Simulation summary

barium platinum copper phosphide (Ba₂PtCuP₂) [P6̄m2]
functional: r²SCAN+rVV10, from the optical spectrum
Drude plasma energy ħω_p: 3.38 eV

calcium platinum phosphide (CaPtP) [I4₁md]
functional: DFT-r2SCAN
magnetic moment per atom: 0.00 μB/atom

cesium orthoarsenate [Imm2]
functional: PBE0
magnetic moment per atom: 0.00 μB/atom

2H-WSe2 [P63/mmc]
functional: r²SCAN+rVV10
remark: without LO-TO splitting
highest optical phonon frequency at Γ: 310 cm⁻¹
experimental value: highest zone-centre phonon = 310 cm⁻¹ (resonant Raman scattering)